DFT results

## anatase HfO2, uniaxial strain ε = +2% along [001]
BEEF-vdW results
mean atomic volume: 14 A^3/atom
experiment: unstrained HfO2 (P21/c): volume = 11.53 Å³/atom (diffraction)

## Cs3Ag3As2 (R-3m)
r2SCAN results
crystallographic density D_x: 5.423 g cm⁻³
average nearest-neighbor distance: 3.011 Å
lattice parameter a: 6.465 Å
c-axis lattice parameter: 22.13 Å
average of the 3 shortest interatomic distances from the As site: 2.544 Å

## MgYFe4 (F-43m)
HSE06 results
heat of formation: 0.1 eV atom⁻¹

## Sr2AlO4 (I4/mmm)
r2SCAN results
remark: doubtful
basal-plane ρ_e-ph at 300 K: 94.07 micro-ohm cm
c-axis resistivity due to electron-phonon scattering at 300 K: 110.4 micro-ohm cm
EPC constant λ: 0.468
electronic MFP λ_e (T = 300 K): 2.499 nm